Benchmark for SrNi12B6 (R-3m)

### Lattice constant c
| source | value | notes |
|---|---|---|
| r2SCAN meta-GGA | 7.368 Å | calculated |
| experiment | 7.455 Å | X-ray diffraction |

### Lattice constant a
| source | value | notes |
|---|---|---|
| r2SCAN meta-GGA | 9.517 Å | calculated |
| experiment | 9.59 Å | X-ray diffraction |

### Volume
| source | value | notes |
|---|---|---|
| r2SCAN meta-GGA | 10.14 Å³/atom | calculated |
| DFT (PBE) | 10.41 Å³/atom | calculated |
| experiment | 10.42 Å³/atom | diffraction |